Simulation summary

Compound, Space group, System, experiment, Functional, Remark, Result
Na2FBr, "Pmmn, orthorhombic", -0.8% biaxial strain in the (100) plane, -, PBE, -, lattice constant a 3.695 Å; lattice constant b 5.638 Å; lattice constant c 7.687 Å; density 3.005 g/cm³; mean distance to the nearest neighbour 2.501 Å; shortest distance from Na to its first shell of neighbours 2.340 Å
HfMoN2, P-6m2, -, -, WC, -, density of states within about 0.2 eV of the Fermi level 0.426 states/eV per atom; mean Fermi velocity 4.751 10⁵ m/s
NiFe, Pm-3m, on the lattice of NiZn, "unstrained Fe0.5Ni0.5 (alloy, Fm-3m): saturation moment per atom = 1.69 μB (experimental value quoted from Swartzendruber et al.)", LDA, -, net magnetic moment 1.73 μB/atom
NbCu, "P4/mmm, tetragonal", -, -, PET-OMAD-S (machine-learned potential), -, formation energy 0.08 eV/atom
TaMoSe3Te, "P3m1, trigonal", -, -, PBE+D3(BJ), -, density of states within about 0.2 eV of the Fermi level 0.637 states/eV per atom
CdZn2Te3, "C222_1, orthorhombic", -, -, PET-OMAD-S+D3(BJ) (machine-learned potential), -, lowest optical phonon at the zone centre (negative if imaginary) 37.49 cm⁻¹
ordered Cd0.2Zn0.8Te, "I-4m2, tetragonal", at 4 GPa, -, PBEsol, -, lattice constant a 4.242 Å; lattice constant c 30.20 Å; density 6.186 g/cm³; mean distance to the nearest neighbour 2.588 Å; shortest distance from Te to its first shell of neighbours 2.570 Å; longest distance from Te to its first shell of neighbours 2.726 Å
cesium hexafluoroantimonate, "R-3, rhombohedral", -, -, LDA, doubtful, hole mass (harmonic mean over directions) 6.885 m_e
Mg2HgSeTe2, "P3m1, trigonal", on the lattice of Cd2HgSeTe2, -, SevenNet-0 (machine-learned potential), without LO-TO splitting, highest zone-center phonon frequency 235 cm-1
GeSi5, I-4m2, -2.25% biaxial strain in the (001) plane, -, Tersoff (force field), without LO-TO splitting, highest zone-center phonon frequency 543 cm-1
Nd2MnO4, "Fmmm, orthorhombic", -, -, PBEsol, -, net magnetic moment 0.00 μB/atom
ordered Zr0.5Ti0.5Si, "Pmn2_1, orthorhombic", +2.4% biaxial strain in the (001) plane, -, PBE, -, volume 16.9 Å³/atom
brookite (titanium dioxide), -, -, "TiO2 (anatase, I41/amd): hole mass = 0.8 m_e", vdW-DF-C09, -, hole mass (harmonic mean over directions) 1.479 m_e
ordered Sn0.5Ge0.5, "P6_3/mmc, hexagonal", -, -, r2SCAN, doubtful: it includes the strain energy of another functional's geometry, energy relative to the zinc blende structure 279.4 meV/atom
PbSnSTe, "Pmmn, orthorhombic", -1.2% uniaxial strain along [001], -, PBE, -, volume 29.8 Å³/atom
ScYO3, "R3c, rhombohedral", -1.5% uniaxial strain along [0001], -, PBEsol, -, volume 12.5 Å³/atom
MoZrTaSe6, -, atomically thin sheet, -, HSE06, -, net magnetic moment 0.32 μB/atom
HfTi3Si2Ge2, "Pmmm, orthorhombic", -, -, rSCAN, -, calculated band gap 0.00 eV
hexagonal Y2O2S, P-3m1, "+2% biaxial strain in the (11-20) plane, other dimensions held", -, LDA, -, hole mass (harmonic mean over directions) 0.922 m_e
beta-sodium disulfide, -, +1% biaxial strain in the (0001) plane, -, GW (G0W0 from PBE), -, calculated band gap 3.01 eV
ScVBr6, "P-31m, trigonal", -1% uniaxial strain along [1-100], -, rVV10, -, net magnetic moment 0.25 μB/atom
SrLa2TiO6, "R32, rhombohedral", -, -, PBEsol, -, calculated smallest direct gap 2.226 eV
Co2CuAl2, "R-3m, rhombohedral", -2.4% biaxial strain in the (0001) plane, -, EAM (force field), -, volume 12.9 Å³/atom
ZrPd4AuZn2, "R-3m, rhombohedral", at 2.5 GPa, -, PBEsol, -, calculated band gap 0.00 eV
ScIn2GaO6, R3, "+3% biaxial strain in the (0001) plane, other dimensions held", -, PBE, -, "mean in-plane stress, positive in tension 11.08 GPa"
MoFeNi2, "Pmmm, orthorhombic", +1% biaxial strain in the (001) plane, -, MACE-MPA-0 (machine-learned potential), -, volume 12.5 Å³/atom
ordered Hf0.25Ti0.75O2, "C2/m, monoclinic", "+1.5% uniaxial strain along [001], other dimensions held", -, HSE06, -, calculated band gap 3.41 eV
CuAl2, I4/mmm, on the lattice of RuAl2, -, MACE-MPA-0 (machine-learned potential), -, elastic constant C11 89.89 GPa; elastic constant C12 127.0 GPa; elastic constant C13 132.2 GPa; elastic constant C33 117.8 GPa; elastic constant C44 48.56 GPa
In2AsBi, "P-4m2, tetragonal", -, -, PBEsol, -, lowest optical phonon at the zone centre (negative if imaginary) 21.96 cm⁻¹
8H-zinc sulfide, -, +2.4% biaxial strain in the (0001) plane, unstrained ZnS (phase not stated): electron mass = 0.28 m_e (at Γ), PBE, -, mean electron effective mass 0.17 m_e
tantalum dioxyfluoride, "P4_2/mmc, tetragonal", -2.4% biaxial strain in the (100) plane, -, PET-MAD-S 1.6 (machine-learned potential), -, "energy relative to the unstrained cell 33.37 meV/atom; mean in-plane stress, positive in tension -15.89 GPa"
Ti4Al2CP, P-3m1, -, -, MACE-MPA-0 (machine-learned potential), -, formation energy -0.68 eV/atom